crystal, symmetry, system, method, remark, result, experiment
boron nitride, P-6m2, "2D form, layer count 3", HSE03, -, ionization potential 6.45 eV, -
δ2-molybdenum mononitride, -, "(10-10)-oriented surface, film 7.5 angstroms in thickness", PBE, -, work function 3.71 eV, MoN (phase not stated): work function 5.33 eV (capacitor top electrode material)
Sc2BC2, I4/mmm, "neutral C vacancy (VC), 25-atom simulation cell", r2SCAN, -, density of states within about 0.4 eV of the Fermi level 0.375 states/eV per atom, -
ordered Hf0.5Zr0.5C, R-3m, "neutral Hf vacancy (VHf), 28-atom host supercell, chemical potentials taken from the elemental phases", revPBE, doubtful: it includes the strain energy of another functional's geometry, formation energy 9.01 eV, -
ordered Hg0.2Zn0.8Se0.1S0.5Te0.4, R3m, -, PET-OMAD-S (machine-learned potential), -, shear modulus (Hill average) 22.00 GPa; Young's modulus (Hill average) 58.43 GPa; elastic constant C11 85.04 GPa; elastic constant C12 38.43 GPa; elastic constant C13 37.99 GPa; elastic constant C33 113.8 GPa, -
titanium dioxide, Pnma, "O-site N (NO) (2-fold site), substituted fraction x = 1/16", MACE-MPA-0 (machine-learned potential), doubtful, substitution energy 4.47 eV, -
ordered Ge0.5Si0.5O2, Cmmm, biaxial ε_∥ = -1.5% on (001) ≡ {001}_tet, PBEsol, -, lattice constant a 5.971 Å; lattice constant b 6.037 Å; lattice constant c 2.807 Å, -
ordered Sn0.75Si0.25O2, R-3, -, PBE, -, lattice constant a 6.977 Å; lattice constant c 8.916 Å, -
t-tellurium, -, "(10-11)-oriented surface, film 5.3 angstroms in thickness", revPBE, doubtful: it includes the strain energy of another functional's geometry, surface energy 0.13 J/m², -
ordered SnS0.75Se1.25, Cm, -, LDA, doubtful: it includes the strain energy of another functional's geometry, formation energy -0.39 eV per atom, -
InGa5N6, P3m1, "N-site C (CN) (site 2 of 6), with 16.7% carbon", PBE, doubtful, net spin moment of the cell 0.074 μB; largest spin moment on one atom 0.027 μB, -
Hg3SeTe2, I-4m2, "(1 0 0)-oriented surface, film 9.0 angstroms in thickness", r2SCAN, -, electron affinity 4.42 eV, -
Cu2WS4, P-42m, -, PBE+D3(BJ), -, computed band gap 1.24 eV, "Cu2WS4 (I-42m): band gap 2.1 eV (powder, diffuse reflectance)"
InScZnO4, R3m, "Ge substituting for In, 1 in 4", PBE, doubtful: it includes the strain energy of another functional's geometry, substitution energy 1.54 eV, -
WCo2, Fd-3m, -, PET-OMat-S (machine-learned potential), -, formation energy 0.02 eV per atom, -
α-AgGaO2, R-3m, "(11-20) surface, 6.0 Å film", HSE06@PBE, -, computed smallest direct gap 2.084 eV, bulk AgGaO2 (Pna21): band gap 2.19 eV (powder)